Benchmark for HfSiTe (P4/nmm)

Lattice constant a: calculated: PBE+D3(BJ) 3.648 Å; PBE 3.659 Å; r²SCAN+D3(BJ) 3.636 Å; PBEsol 3.642 Å | expt.: 3.67 Å
Volume: calculated: optB86b-vdW 21.84 Å³/atom; r²SCAN+rVV10 22.15 Å³/atom; vdW-DF-cx 21.22 Å³/atom; LDA 20.3 Å³/atom; rev-vdW-DF2 21.94 Å³/atom; PBE+D3(BJ) 20.76 Å³/atom; PBE 23.06 Å³/atom; PET-MAD-S 1.6 (machine-learned potential) 22.61 Å³/atom; HSE06+D3 20.2 Å³/atom; r2SCAN 23 Å³/atom; r²SCAN+D4 22.45 Å³/atom; PET-OMAD-S (machine-learned potential) 21.28 Å³/atom; PBEsol 20.98 Å³/atom; optB88-vdW 22.84 Å³/atom | expt.: 21.84 Å³/atom (diffraction)
Density: calculated: r2SCAN 8.04 g/cm³; HSE06+D3 9.16 g/cm³; rev-vdW-DF2 8.43 g/cm³; r²SCAN+D4 8.24 g/cm³; optB86b-vdW 8.47 g/cm³; vdW-DF-cx 8.72 g/cm³; PBE+D3(BJ) 8.912 g/cm³; r²SCAN+rVV10 8.35 g/cm³; PBE 7.95 g/cm³; PBEsol 8.818 g/cm³ | expt.: 8.47 g/cm³ (calculated from lattice parameters)
Lattice constant c: calculated: PBEsol 9.473 Å; r²SCAN+D3(BJ) 9.929 Å; PBE+D3(BJ) 9.36 Å; PBE 10.33 Å | expt.: 9.73 Å